First-principles data

1. trigonal CaZn2N2 (calcium zinc nitride) (space group P-3m1, no. 164): r²SCAN cohesive energy E_coh 3.47 eV per atom
2. hexagonal Tl (space group P6_3/mmc, no. 194): PBE+D3 bulk modulus B_0 33 GPa [experiment: bulk modulus 36.6 GPa (isothermal)]
3. monoclinic W18O49: rVV10 spin moment at the W site 0.00 Bohr magnetons
4. tetragonal BaMn2Sb2 (barium manganese antimonide) (space group I4/mmm, no. 139): vdW-DF2 longitudinal sound speed c_l 3.14 km/s, transverse sound speed c_T 1.64 km/s, Debye characteristic temperature 174 K [experiment: Debye temperature 202 K (tetragonal ThCr2Si2-type, calorimetric, heat capacity)]
5. ZnB12O14(OH)10 (space group P21/c): BEEF-vdW E_f -1.89 eV per atom
6. tetragonal EuPd2Si2 (europium palladium silicide) (space group I4/mmm, no. 139): PBE0 (remark: in its own antiferromagnetic order) net magnetization 0.00 μB/atom
7. D022 VPt3 (space group I4/mmm, no. 139): PBE cell volume per atom 15.0 A^3/atom [experiment: volume 14.36 Å³/atom (diffraction)]
8. calcite-type GaBO3 (space group R-3c): PBE E_f -2.09 eV per atom